DFT results

When HfAu5Al (#123) is calculated with WC, the calculated energy gap is 0.00 eV.
When LaLi5F8 (#119) is calculated with MN12-SX, the calculated energy gap is 9.27 eV.
We ran DD-RSH-CAM on SnCl2 (#12) (+2.4% biaxial strain in the (100) plane, other dimensions held) and found that its calculated energy gap is 3.43 eV. As measured, unstrained SnCl2 (Pnma) has a band gap of 3.9 eV.
We ran LDA on Cd2MgS2Te (#156) (remark: doubtful: the gap is so narrow that the bands may be crossed or inverted) and found that its calculated energy gap is 0.07 eV.
We ran rVV10 on ZrMoWO8 (#156) (remark: doubtful: it relaxed to a cell whose proportions differ from the given one's by over 8%) and found that its calculated energy gap is 3.20 eV.
When NaBiHf2O6 (#44) (+2% uniaxial strain along [001]) is calculated with evGW0@PBEsol, the calculated energy gap is 4.50 eV.
We ran HSE on WZr4TiN6 (P4mm) and found that its calculated energy gap is 0.00 eV.
We ran evGW0@PBEsol on SrPb4Se2S3 (#71) and found that its calculated energy gap is 1.37 eV.
When B1 GaN (-2% uniaxial strain along [001]) is calculated with r²SCAN, the calculated energy gap is 0.96 eV. In the lab, unstrained GaN (P63mc) shows a band gap of 3.39 eV (300 K).
When InAl2B2As5 (R3m) (+3.38% shear strain between [11-20] and [0001]) is calculated with HSE, the calculated energy gap is 0.23 eV.
We ran BLYP+D3 on Cl (#64) (at 8 GPa) and found that its calculated energy gap is 1.71 eV.
When orthorhombic CuGeO3 (#51) (-0.5% biaxial strain in the (001) plane) is calculated with HSE03 (remark: not the ground state), the calculated energy gap is 3.10 eV. When unstrained CuGeO3 (orthorhombic chain germanate, Pmma) is measured, the band gap is 3.5 eV (optical absorption).
We ran LDA on Ge3As4 (I-43d) (on the lattice of Zr3As4) and found that its calculated energy gap is 0.00 eV.
We ran HISS on YPd2Al3 (P6/mmm) (+3% biaxial strain in the (10-10) plane) and found that its calculated energy gap is 0.00 eV.
We ran TASK on CuAu-type In0.5Ga0.5As and found that its calculated energy gap is 0.81 eV. As measured, In0.5Ga0.5As (alloy) has a band gap of 0.8 eV (polycrystal, 100 K, direct, n = 5e16 to 2.5e18 cm-3, photoconductivity).
We ran HSE on Ca4Sc4Ga2O13 (#121) and found that its calculated energy gap is 5.00 eV.